DFT (r2SCAN) gives Cu2InF8 [C2/m] a volume of 12.1 Å³/atom.
DFT (r2SCAN) predicts that lead barysilite (Pb3Si2O7) has a volume of 16.2 Å³/atom. Experimentally, Pb3Si2O7 (R-3c) has a volume of 15.90 Å³/atom (diffraction).